When As substituting for S (site 2 of 2) in Sr5S4Se (C2/m) (1 in 12) is calculated with r2SCAN meta-GGA (remark: doubtful: two programs disagree under PBEsol), the maximum site-projected spin moment is 0.612 Bohr magnetons. When ferrous pyrophosphate (C2/m, #12) is calculated with r2SCAN meta-GGA, the maximum site-projected spin moment is 3.587 Bohr magnetons. When K2MnH6 (Fm-3m) is calculated with r2SCAN+SOC, the maximum site-projected spin moment is 3.140 Bohr magnetons and the maximum on-site orbital magnetic moment (absolute value) is 0.003 Bohr magnetons. When iron(II) fluoride (C2/m, #12) is calculated with HSE06 hybrid DFT (remark: not the ground state), the maximum site-projected spin moment is 3.614 Bohr magnetons. In the lab, FeF2 (rutile, P42/mnm) shows an ordered moment of 3.93 μB (single crystal, for Fe, high-energy nonresonant magnetic x-ray diffraction). When AgCuBiO$_4$ (Imma, #74) is calculated with HSEsol, the maximum site-projected spin moment is 0.722 Bohr magnetons. When MgVO2 (I41/amd) is calculated with r2SCAN+D3(BJ), the maximum site-projected spin moment is 2.284 Bohr magnetons. We ran PBEsol+U on kagome-staircase nickel orthovanadate and found that its maximum site-projected spin moment is 1.775 Bohr magnetons. Experiment gives it an ordered moment of 2.28 μB (single crystal, for Ni, 0.1 K, single-crystal neutron diffraction). When NbMoCo$_4$ (P-3m1, #164) is calculated with LDA+SOC (remark: doubtful), the maximum site-projected spin moment is 0.006 Bohr magnetons. We ran LDA+U on a nanosheet of TlCrO$_2$Cl$_2$ (Pmm2, #25) (2 ML) and found that its maximum site-projected spin moment is 2.958 Bohr magnetons. We ran r2SCAN meta-GGA on N substituting for O (4-fold site) in CaSc2MoO6 (R3) (1 in 24) (remark: doubtful: two programs disagree under PBEsol) and found that its maximum site-projected spin moment is 1.209 Bohr magnetons. When Cs$_2$MnFeC$_6$N$_6$ (I4/mmm, #139) is calculated with HSE06 hybrid DFT, the maximum site-projected spin moment is 0.964 Bohr magnetons. When TlAgMnSnBr$_6$ (R3, #146) is calculated with DD-r2SCANH, the maximum site-projected spin moment is 4.555 Bohr magnetons. We ran rVV10 on a nanosheet of V$_2$Sn$_3$S$_{10}$ (C2/m, #12) (2 ML) and found that its maximum site-projected spin moment is 0.990 Bohr magnetons. When Cs$_2$InCrI$_3$Cl$_3$ (Fmm2, #42) is calculated with HISS, the maximum site-projected spin moment is 3.028 Bohr magnetons. When Bi substituting for Te (next to 4 Cd) in Cd4HgZnTe6 (R3) (1 in 12) is calculated with HLE16, the maximum site-projected spin moment is 0.346 Bohr magnetons. We ran MS-PBEl on Mg$_{23}$MnB$_8$N$_{24}$ (I4mm, #107) and found that its maximum site-projected spin moment is 4.242 Bohr magnetons. When HfV$_2$O$_6$(110) surface (C2/m, #12) (thickness t = 6.5 Å) is calculated with DFT (PBEsol), the maximum site-projected spin moment is 0.977 Bohr magnetons. When the (001) surface of NdAsO4 (I41/a) (5.7 Å film) is calculated with HSE06 hybrid DFT, the maximum site-projected spin moment is 2.896 Bohr magnetons. When K$_2$H$_2$FeOF$_5$ (C2/c, #15) is calculated with DFT-LDA, the maximum site-projected spin moment is 4.262 Bohr magnetons. When iron tetrachloride (Cmmm, #65) is calculated with r2SCAN+rVV10, the maximum site-projected spin moment is 3.334 Bohr magnetons. We ran TASK on elpasolite-type K2LiFeF6 (Fm-3m) and found that its maximum site-projected spin moment is 4.367 Bohr magnetons. When Y$_2$CuS$_2$Te$_2$O$_{14}$ (P-1, #2) is calculated with r2SCAN meta-GGA, the maximum site-projected spin moment is 0.676 Bohr magnetons. When Mn replacing Mg (Mn$_{\mathrm{Mg}}$) (4-fold site) in majindeite (Mg$_2$Mo$_3$O$_8$) (1-in-4 replacement) is calculated with AM05 (remark: doubtful: this method may have relaxed the cell to another structure than the given one), the maximum site-projected spin moment is 4.222 Bohr magnetons. We ran DFT (PBEsol) on a film with its surfaces parallel to the (010) planes of Mn$_2$Ag$_2$AlS$_6$ (roughly 10 angstroms thick, using the ordered phase's crystallographic axes, outermost sulfur atoms replaced by selenium) and found that its maximum site-projected spin moment is 2.488 Bohr magnetons. When M-terbium tantalate is calculated with r2SCAN meta-GGA, the maximum site-projected spin moment is 5.904 Bohr magnetons. Experimentally, TbTaO4 (C2/c) has an ordered moment of 7.5 μB (monoclinic fergusonite (M), for Tb, 1.5 K, powder neutron diffraction). When Y$_3$VO$_6$ (R-3, #148) is calculated with PBEsol+U, the maximum site-projected spin moment is 1.871 Bohr magnetons. When Au$_2$FeCoF$_{12}$ (P-1, #2) is calculated with TASK, the maximum site-projected spin moment is 4.299 Bohr magnetons. We ran optPBE-vdW on MnCr$_2$Se$_4$ (P-1, #2) and found that its maximum site-projected spin moment is 3.845 Bohr magnetons. We ran HSE06 hybrid DFT on potassium iron(II) fluoride (Pm-3m, #221) and found that its maximum site-projected spin moment is 3.743 Bohr magnetons. As measured, it has an ordered moment of 4.42 μB (for Fe). When Rb2CoI4 (P21/m) is calculated with r2SCAN meta-GGA, the maximum site-projected spin moment is 2.490 Bohr magnetons. We ran HSE06 hybrid DFT on Mg4ZnNi3O8 (P-6m2) and found that its maximum site-projected spin moment is 1.736 Bohr magnetons. When Lu$_2$Ga$_2$B$_4$O$_{11}$N (P1, #1) is calculated with DFT (PBEsol), the maximum site-projected spin moment is 0.459 Bohr magnetons.